compound  symmetry  system  expt.  method  remark  top optical phonon [cm⁻¹]
intermetallic Mn₃Fe₃Sn₂  P4mm  -  -  PET-OMat-S (machine-learned potential)  without LO-TO splitting  255
SnGeO₂Se₂  Cmmm  -  -  SevenNet-0 (machine-learned potential)  doubtful: it relaxed to a cell whose proportions differ from the given one's by over 8%; without LO-TO splitting  528
MgCdS₂ (magnesium cadmium sulfide)  P3m1  -  -  PET-MAD-S 1.6 (machine-learned potential)  without LO-TO splitting  332
rhombohedral Sb  R-3m  +6.75% shear strain between [0001] and [1-100]  unstrained Sb (R-3m): highest zone-centre phonon = 155.8 cm⁻¹ (single crystal, 7 K, femtosecond pump-probe reflectivity)  DFT-PBEsol  without LO-TO splitting  132